1. As3 La1 Sb2 (space group P-6m2), -0.75% (10-10) biaxial strain: DFT-LDA atomic volume 25 Å^3/atom
2. rock-salt GeS (space group Fm-3m), at 2.5 GPa: PET-OMat-S (machine-learned potential) atomic volume 19 Å^3/atom; vs experiment: GeS (Pnma) at ambient pressure: volume 20.54 Å³/atom (diffraction)
3. Co1 Ir2 Ru1 (space group C2/m), +1.6% (001) biaxial strain: MACE-MPA-0 (machine-learned potential) atomic volume 14 Å^3/atom
4. Cd1 Mg1 S2 (space group P3m1), uniaxial [1-100] strain of +1%: r2SCAN meta-GGA atomic volume 24 Å^3/atom
5. KCo2Mg9 (space group P6/mmm): MACE-MPA-0 (machine-learned potential) atomic volume 24 Å^3/atom
6. Cl4 Pt1 Rb2 (space group P4/mmm), uniaxial [110] strain of +3%: DFT (PBEsol) (remark: doubtful) atomic volume 32 Å^3/atom
7. O5 Sb1 Ta1 (space group I4mm), pressure: 7.5 GPa: DFT (PBEsol) atomic volume 17 Å^3/atom
8. Fe1 Ni1 (space group C2/m), uniaxial [010] strain of +1.5%: DFT (PBE) atomic volume 11 Å^3/atom; vs experiment: unstrained Fe1 Ni1 (P4/mmm): volume 11.49 Å³/atom (diffraction)